With r2SCAN meta-GGA, we obtain for sulfur-site phosphorus (P_S) (next to 1 Mo and 2 Re) in ReMoS2Te2 (Imm2) (25% P doping) a lattice constant a of 7.051 Å, a lattice constant b of 7.318 Å, a lattice constant c of 10.32 Å, a mean distance from the doped site to its 3 nearest neighbours of 2.364 Å and a change in volume per atom of 0.010 %. Calculations on a δ-WN(11-20) slab (P-6m2) (5.7 Å thick film) with DFT (PBEsol) yield a surface energy of 2.0 J/m². With PBEsol+D3, we obtain for the neutral hydrogen interstitial (H_i) in trigonal Te (supercell size: 27 atoms, reference: pure elements) (remark: doubtful: it includes the strain energy of another functional's geometry) a formation energy of 0.7 eV. Calculations on Al3Ru4Ge (Im-3m) with DFT (PBE) yield a density of states within about 0.4 eV of the Fermi level of 0.602 states/eV per atom, a shear modulus (Hill average) of 106.9 GPa, a Young's modulus (Hill average) of 274.4 GPa, a highest zone-centre vibration of the computed cell of 340.2 cm⁻¹, an energy of mixing from RuGe and RuAl in the Pm-3m structure of -34.18 meV/atom and a Poisson's ratio (Hill average) of 0.284. Calculations on the (100) surface of GeSi3 (Fmm2) (5.8 Å film, hydrogen-capped) with DFT (PBEsol) yield a surface energy relative to the bulk and H2 molecules of 0.242 J/m². Calculations on a 2D sheet of Ni2SbPS6 (P31m) (2-layer-thick film) with rev-vdW-DF2 yield a magnetic moment of 0.2 μB per atom. With DFT (PBEsol), we obtain for Mn substituting for Si (site 2 of 2) in Ge3Si (P3m1) (1 in 8) (remark: doubtful) a substitution energy of 1.8 eV. With DFT (PBEsol), we obtain for an ordered Sc0.6In0.4N(110) slab (I4/mmm) (9.1 Å thick film) a calculated smallest direct gap of 1.060 eV. With DFT (PBE), we obtain for Cl substituting for O (next to 2 Ir and 1 Ru) in TiRuIr2O8 (Pmmm) (1 in 16) (remark: doubtful: the average over energy may be far from the value at the Fermi level itself, and can even change the other way) a density of states within about 0.4 eV of the Fermi level of 0.522 states/eV per atom. With PW91, we obtain for an Al2Ni3Be(010) slab (Cmmm) (18.0 Å thick film) a density of states within about 0.2 eV of the Fermi level of 0.484 states/eV per atom. With rev-vdW-DF2, we obtain for CrCoS2Br2 (Pmm2) a largest spin moment on one atom of 2.765 μB. With DFT (PBEsol), we obtain for ZrHfCN (P3m1) a lattice constant a of 3.188 Å and a lattice constant c of 5.481 Å. With rev-vdW-DF2, we obtain for a 2D sheet of CrSiTe3 (R-3) (1-layer-thick film) a cleavage energy of 0.3 J/m². With r2SCAN meta-GGA, we obtain for In2Li2Rb3CsCl12 (R3m) a formation energy of -1.9 eV per atom. With DFT (PBE), we obtain for a neutral aluminum-on-gallium antisite (Al_Ga) (site 3 of 4) in AlGa2N3 (Cm) (simulation box of 24 atoms) a calculated widest gap near the Fermi level of 2.849 eV and a calculated gap between filled and empty levels of 2.849 eV. In the lab, AlGa2N3 (alloy, P63mc) shows a band gap of 4.09 eV (film, photoluminescence peak). With DFT-LDA, we obtain for a sheet of 2H-MoTe2 (P63/mmc) (2 layers) a cleavage energy of 0.2 J/m². Calculations on CdMnS2 (Pmn21) with DFT (PBE) (remark: without LO-TO splitting) yield a highest zone-center phonon of 291 cm⁻¹. With PET-OMat-S (machine-learned potential), we obtain for Rb3Na (Fm-3m) a formation energy of 0.0 eV per atom. With RPBE, we obtain for SrLiSn (P63/mmc) a density of states within about 0.4 eV of the Fermi level of 0.215 states/eV per atom. Calculations on a sheet of BiSbTe3 (P2/m) (2 layers) with HSE06@PBE yield an ionization energy of 4.8 eV. With DFT (PBE), we obtain for hafnium-site tungsten (W_Hf) in ordered Hf0.2Ti0.8N (R-3m) (1 of 4 replaced) a substitution energy of 3.1 eV. With BLYP, we obtain for P substituting for Se in LuTlSe2 (R-3m) (7.14% P) a calculated widest gap near the Fermi level of 1.084 eV and a calculated gap between filled and empty levels of 0.000 eV. With HSEsol, we obtain for a 2D sheet of Bi2ScSbTe6 (remark: doubtful) an electron affinity of 3.9 eV. With DFT (PBE), we obtain for a CoFe4(100) slab (C2/m) (6.9 Å thick film) (remark: doubtful) a calculated band gap of 0.0 eV.